DFT results

compound & space group & system & experimental value & theory & remark & volume per atom [Å3/atom] \\
\hline
P & Cmce & +1.6% biaxial strain in the (010) plane & unstrained P (Cmce): volume 19.03 Å³/atom (293 K, diffraction) & PBE+D4 & - & 18.2 \\
AuCuMn$_2$As$_2$ & P$\bar{4}$m2 & - & - & GGA-PBE & - & 16.3 \\
ordered CuIn$_{0.5}$Al$_{0.5}$O$_2$ & P$\bar{3}$m1 & - & - & SevenNet-0 (machine-learned potential) & - & 12.2 \\
beta-trisilicon tetranitride & P6$_3$/m & - & volume 10.39 Å³/atom (200 K, diffraction) & PET-OMat-S (machine-learned potential) & - & 10.6 \\
ordered In$_2$S$_{1.5}$Te$_{1.5}$ & C2/m & - & - & PBE+D3(BJ) & - & 27.0 \\
ordered Sn$_{0.4}$Ge$_{0.6}$Te & C2/m & under biaxial strain of +1.5% in the (001) plane & - & GGA-PBEsol & - & 28.4 \\
Sr$_3$SiSe & P3m1 & - & - & GGA-PBE & - & 35.4 \\
nickel monosilicide (NiSi) & Pmmn & uniaxial [010] strain of +0.5% & unstrained NiSi (Pnma): volume 12.10 Å³/atom (diffraction) & GGA-PBEsol & - & 11.3 \\
LaEuP2O8 & I-4m2 & -1% biaxial strain in the (110) plane & - & PET-OMat-S (machine-learned potential) & - & 13.6 \\
rock-salt lead monotelluride & - & - & volume 29.18 Å³/atom (diffraction) & GFN1-xTB (tight binding) & - & 30.2 \\
ordered Ga$_{0.75}$Al$_{0.25}$Sb & P1 & Cm-ordered, unlike-pair fraction 42% & - & GGA-PBEsol & - & 28.7 \\
Sr$_2$ScTaO$_6$ & P4/mmm & - & - & GGA-PBEsol & - & 13.2 \\
MgY$_2$Te$_4$ & P$\bar{6}$m2 & - & - & DFT-LDA & - & 38.1 \\
Ti & Im-3m & - & volume 17.68 Å³/atom (298 K, diffraction) & r²SCAN & - & 17.2 \\
cubic cobalt monogermanide & - & - & - & revPBE & - & 12.7 \\
Gd$_2$NiAs$_2$ & P6$_3$/mmc & - & - & PBE+U & - & 21.5 \\
YGa3O6 & R3 & - & - & r²SCAN+D3(BJ) & - & 10.5 \\
Sc$_2$GaN$_3$ & P$\bar{3}$m1 & - & - & GGA-PBE & - & 10.9 \\
ordered In$_{0.5}$Ga$_{0.5}$Te & P6$_3$mc & - & - & PBE+D3(BJ) & - & 32.6 \\
MnPtPdNi & Pmmm & - & - & vdW-DF-cx & - & 13.4 \\
NaGa$_2$ & I4/mmm & - & - & MACE-MPA-0 (machine-learned potential) & doubtful: it relaxed to a cell whose proportions differ from the given one's by over 8% & 21.0 \\
gallium(III) antimonide (GaSb) & - & - & - & r²SCAN & - & 28.8 \\
Ti2SiGe & Pmmm & at 15 GPa & - & optB88-vdW & - & 14.0 \\
Nb$_2$TiC & P6$_3$/mmc & - & - & GGA-PBE & - & 15.1 \\
ordered ZnSn$_{0.5}$Si$_{0.5}$O$_3$ & R3 & - & - & vdW-DF & - & 10.9 \\
B$_2$NAs & P$\bar{6}$m2 & - & - & GFN1-xTB (tight binding) & doubtful: it relaxed to a cell whose proportions differ from the given one's by over 8% & 13.8 \\
Ti3AlSi & Pm-3m & - & - & GGA-PBE & - & 19.4 \\
GeGa$_2$Te$_4$ & R$\bar{3}$m & - & - & r²SCAN+D3(BJ) & - & 27.2 \\
CuAuO$_2$ & R$\bar{3}$m & - & - & AM05 & - & 14.2 \\
karrooite (MgTi2O5) & Cmcm & - & volume 11.37 Å³/atom (diffraction) & GFN1-xTB (tight binding) & - & 9.9 \\
ReCrO$_4$ & Immm & uniaxial [001] strain of +0.75% & unstrained ReCrO4 (C2/m): volume 10.23 Å³/atom (diffraction) & GGA-PBE & - & 10.6 \\
Hf3ZrO8 & P1 & - & - & SevenNet-l3i5 (machine-learned potential) & - & 11.8 \\